| compound | symmetry | system | functional | remark | result | experiment |
|---|---|---|---|---|---|---|
| MgCd2S3 | Immm | - | MACE-MPA-0 (machine-learned potential) | - | ΔHf -0.8 eV/atom | - |
| Be2STe | I-42d | +3.6% equibiaxial strain in (001), other strain components zero | r2SCAN | - | calculated Eg (direct) 2.515 eV | - |
| PtNi3Si2 | P4mm | - | MACE-MPA-0 (machine-learned potential) | - | G_VRH 40.61 GPa; Young's modulus (Voigt–Reuss–Hill average) 113.8 GPa; single-crystal elastic constant C11 214.1 GPa; single-crystal elastic constant C12 186.8 GPa; single-crystal elastic constant C13 149.5 GPa; single-crystal elastic constant C33 325.4 GPa | - |
| BTeF | R3m | - | rev-vdW-DF2 | without LO-TO splitting | ω_max(Γ) 1144 cm^-1 | - |
| Ir4Ni | R-3m | - | WC | - | D(E) averaged from about 0.2 eV below to about 0.2 eV above EF 1.176 states/eV per atom | - |
| Ti2S3Se | C2/m | lattice fixed to that of Zr2S3Se | LDA | - | calculated bandgap energy 0.3 eV | - |
| HfPt2Cu | I4/mmm | - | HSE06 | - | ΔHf -1.0 eV/atom | - |
| scandium niobate | Cmc2_1 | - | HSE06 | - | a-axis length 3.675 Å; b-axis length 15.88 Å; c 5.196 Å; volumetric mass density 4.421 g/cm3; ⟨dNN⟩ 1.925 Å; maximum distance from O to its first-shell neighbors 2.267 Å | - |
| CaZrCo2 | P4/mmm | - | PBEsol | - | ΔHf 0.0 eV/atom | - |
| Ga3AlN3P | R3m | (0001) plane strained biaxially by +1% | PBEsol | - | strain energy per atom 2.658 meV/atom; mean in-plane stress σ∥ (positive = tensile) 3.284 GPa | - |
| InAl2P2Sb | Cm | - | LDA | - | transverse sound velocity vt of the polycrystalline aggregate 3.004 km s⁻¹; Debye temperature ΘD from the average sound velocity 345.6 K | - |
| TiPtPd2 | P4/mmm | - | PBEsol | - | single-crystal elastic constant C13 168.2 GPa; single-crystal elastic constant C33 342.6 GPa; single-crystal elastic constant C44 137.4 GPa; intraband plasma frequency ωp (isotropic average) 2.629 eV; free-carrier plasma energy in the ab plane 2.683 eV; Drude ħω_p (c-axis component) 2.517 eV | - |
| phosphorus | Amm2 | +2% equibiaxial strain in (001), other strain components zero | r²SCAN+D3(BJ) | - | ⟨dNN⟩ 2.185 Å; shortest P–neighbor distance in the first coordination shell 2.149 Å; maximum distance from P to its first-shell neighbors 2.329 Å | - |
| TiGaSb | P4/nmm | - | PBEsol | - | D(E) averaged from about 0.4 eV below to about 0.4 eV above EF 0.796 states/eV per atom | - |
| Hf2SiC | P63/mmc | - | HSE06 | - | single-crystal elastic constant C33 323.7 GPa; single-crystal elastic constant C44 131.6 GPa; Poisson's ratio (Voigt–Reuss–Hill average) 0.221; speed of sound (longitudinal, polycrystalline) 5.557 km s⁻¹; transverse sound velocity vt of the polycrystalline aggregate 3.325 km s⁻¹; Debye temperature ΘD from the average sound velocity 439.9 K | - |
| Ga7N5As2 | R3m | - | PET-MAD-S 1.6 (machine-learned potential) | without LO-TO splitting | ω_max(Γ) 715 cm^-1 | - |
| In3AlSbP3 | Pmm2 | - | GW (G₀W₀@r²SCAN) | - | calculated bandgap energy 1.3 eV | - |
| cubic perovskite cesium cadmium chloride | - | - | HSE06@PBE | - | calculated bandgap energy 3.0 eV | CsCdCl3 (P63/mmc): optical gap 4.75 eV (optical absorption) |
| Pt5Au | P4/mmm | - | r2SCAN | - | minimum optical phonon frequency ω_min at the Γ point (imaginary modes negative) 43.75 cm^-1 | - |
| In4Sb3Se | I-42m | - | rev-vdW-DF2 | doubtful: it includes the strain energy of another functional's geometry | ΔHf -0.1 eV/atom | - |
| MgZrFe4 | F-43m | - | r2SCAN | without LO-TO splitting | ω_max(Γ) 303 cm^-1 | - |
| Sr2Ca2AsS2Cl | Imm2 | - | PBEsol | - | volume 26 A^3/atom | - |
| Y5Ga | P4/mmm | - | r2SCAN | - | resistivity ρ at 300 K 114 μΩ cm | - |
| SnCd4Se4Te | R3m | - | rVV10 | without LO-TO splitting | ω_max(Γ) 154 cm^-1 | - |
| Sn2TiS3Se3 | P3m1 | - | optB88-vdW | - | ΔHf -0.7 eV/atom | - |
| Mg2PtCu | P4/mmm | - | WC | doubtful | D(E) averaged from about 0.2 eV below to about 0.2 eV above EF 0.312 states/eV per atom; average electron speed at the Fermi level 8.700 10⁵ m/s | - |
| HgBr3 | C2 | - | DD-PBE0 | - | calculated Eg (direct) 3.874 eV | - |
| In2Al3PAs4 | I-4m2 | - | rVV10 | - | conduction-band effective mass 0.07 m0 | - |
| LuIn2S4 | Imma | - | PET-MAD-S 1.6 (machine-learned potential) | - | Debye temperature ΘD from the average sound velocity 194.7 K | - |
| ZrPtZn2 | F-43m | - | PET-OMAD-S (machine-learned potential) | - | volume 16 A^3/atom | - |
| YP5 | P21/m | +1.6% uniaxial strain along [010] | SG4 | - | calculated bandgap energy 0.0 eV | - |
| HfPt3 | Pm-3m | lattice fixed to that of VPt3 | r2SCAN | without LO-TO splitting | ω_max(Γ) 203 cm^-1 | - |